Computed values

r²SCAN predicts that Cd2Zn3Se5 (space group I-4m2) has a lattice parameter a of 4.116 Å, a lattice constant c of 29.56 Å, a density ρ of 5.410 g/cm³ and an average distance from each atom to its closest neighbor of 2.518 Å.
r2SCAN+D3(BJ) gives C2N2Te3 (space group Pnma) (+2.4% biaxial strain in the (100) plane) a lattice parameter a of 10.03 Å, a cell length b of 15.01 Å, a lattice constant c of 4.896 Å, a density ρ of 3.920 g/cm³, an average distance from each atom to its closest neighbor of 1.644 Å and a shortest Te–neighbor distance in the first coordination shell of 2.059 Å.
r²SCAN gives Ag3SbTe4 (space group C2/m) a lattice parameter a of 11.76 Å, a cell length b of 8.431 Å, a lattice constant c of 4.335 Å, a density ρ of 7.388 g/cm³, an average distance from each atom to its closest neighbor of 2.863 Å and a cell angle beta (conventional cell) of 90.78 deg.
r²SCAN gives AuIn2 (space group Fm-3m) (-0.75% uniaxial strain along [111]) a lattice parameter a of 6.572 Å, a density ρ of 9.982 g/cm³, an average distance from each atom to its closest neighbor of 2.838 Å, a shortest In–neighbor distance in the first coordination shell of 2.838 Å, a longest center-to-vertex distance in the In coordination polyhedron of 2.849 Å and a strain averaged over the two transverse directions of 0.300 %. As measured, unstrained AuIn2 (CaF2 type, Fm-3m) has a = 6.51 Å. As measured, unstrained AuIn2 (Fm-3m) has a density of 10.3 g/cm³.
r²SCAN gives Sn4CdSe5 (space group I4/m) a lattice parameter a of 9.425 Å, a lattice constant c of 5.994 Å, a density ρ of 6.126 g/cm³, an average distance from each atom to its closest neighbor of 2.882 Å, a shortest Cd–neighbor distance in the first coordination shell of 2.854 Å and a longest center-to-vertex distance in the Cd coordination polyhedron of 2.997 Å.
HSE06+D3 predicts that WS2 (space group P-6m2) (+0.75% biaxial strain in the (0001) plane) has a lattice parameter a of 3.167 Å, a lattice constant c of 19.33 Å, a density ρ of 7.357 g/cm³, an average distance from each atom to its closest neighbor of 2.396 Å, a shortest W–neighbor distance in the first coordination shell of 2.396 Å and a longest center-to-vertex distance in the W coordination polyhedron of 2.396 Å. Experimentally, unstrained WS2 (hexagonal, P63/mmc) has a density of 7.5 g/cm³ (298 K).
r²SCAN predicts that BaCoBi2 (space group Cmcm) (no spin) has a lattice parameter a of 4.957 Å, a cell length b of 18.60 Å, a lattice constant c of 4.950 Å, a density ρ of 8.940 g/cm³ and an average distance from each atom to its closest neighbor of 2.854 Å.
HSE06 gives Te2SeSO8 (space group Cm) (-0.8% uniaxial strain along [100]) a lattice parameter a of 13.04 Å, a cell length b of 6.640 Å, a lattice constant c of 4.519 Å, a density ρ of 4.412 g/cm³, an average distance from each atom to its closest neighbor of 1.703 Å and a shortest O–neighbor distance in the first coordination shell of 1.505 Å.
GGA-PBEsol predicts that GaFeMo (space group Imm2) (spins parallel) has a lattice parameter a of 2.821 Å, a cell length b of 2.824 Å, a lattice constant c of 9.673 Å, a density ρ of 9.546 g/cm³ and an average distance from each atom to its closest neighbor of 2.483 Å.
r²SCAN predicts that Rh2V5Ta (space group P-4m2) (-2% biaxial strain in the (001) plane) has a lattice parameter a of 4.711 Å, a lattice constant c of 4.934 Å, a density ρ of 9.727 g/cm³, an average distance from each atom to its closest neighbor of 2.453 Å, a shortest Rh–neighbor distance in the first coordination shell of 2.634 Å and a longest center-to-vertex distance in the Rh coordination polyhedron of 2.778 Å.
GGA-PBEsol predicts that Sn6Ru5Co (space group C2/m) (-1.2% biaxial strain in the (001) plane) has a lattice parameter a of 10.74 Å, a cell length b of 8.527 Å, a lattice constant c of 5.520 Å, a density ρ of 9.422 g/cm³, an average distance from each atom to its closest neighbor of 2.635 Å and a shortest Ru–neighbor distance in the first coordination shell of 2.580 Å.
GGA-PBEsol gives InF3 (space group R-3c) (remark: doubtful) a lattice parameter a of 5.345 Å and a lattice constant c of 14.56 Å. In experiments on it, a = 5.41, c = 14.377 Å (diffraction).